| Compound | Space group | System | lab value | Theory | Result |
|---|---|---|---|---|---|
| Ti3Rh2CoAl3 | P-62m, hexagonal | - | - | optB88-vdW | total magnetic moment per atom 0.0 Bohr magnetons per atom |
| V6N2O | P-31m, trigonal | - | - | DFT-PBEsol | DOS within ~0.2 eV of E_F 0.671 states/eV per atom; arithmetic mean of the Voigt and Reuss shear moduli 126.2 GPa; VRH Young's modulus 323.9 GPa; elastic stiffness coefficient c11 435.6 GPa; elastic stiffness coefficient c12 107.1 GPa; elastic stiffness coefficient c13 180.3 GPa |
| CaB2GeO6 | R-3, rhombohedral | - | - | DFT (LDA) | heat of formation -2.8 eV atom⁻¹ |
| Na2CdPbS2Se2 | Fmm2, orthorhombic | - | - | DFT-PBEsol | arithmetic mean of the Voigt and Reuss shear moduli 5.77 GPa; VRH Young's modulus 16.30 GPa; Hill-averaged Poisson ratio 0.412; polycrystalline longitudinal sound velocity 3.040 km/s; polycrystalline transverse sound velocity 1.173 km/s |
| Ta3Mo3Pt2 | R32, rhombohedral | - | - | DFT-PBEsol | crystal density 15.76 g/cc; mean distance to the closest neighbouring atom 2.591 angstrom; lattice constant a 7.127 angstrom; unit cell dimension c 8.772 angstrom; average nearest-neighbor distance around Mo (CN = 14) 2.932 angstrom; average nearest-neighbor distance around Ta (CN = 14) 2.937 angstrom |
| EuAg4Sb2 | R-3m | - | volume 22.72 Å³/atom (295 K, diffraction) | DFT (r2SCAN) | cell volume per atom 23 Å3/atom |
| kesterite Cu2ZnSnS4 | - | biaxially strained by +1.2% in the (001) plane | - | HISS | computed energy gap 2.1 eV |
| In3Al2As2Bi3 | Imm2, orthorhombic | - | - | vdW-DF3-opt1 | cell volume per atom 32 Å3/atom |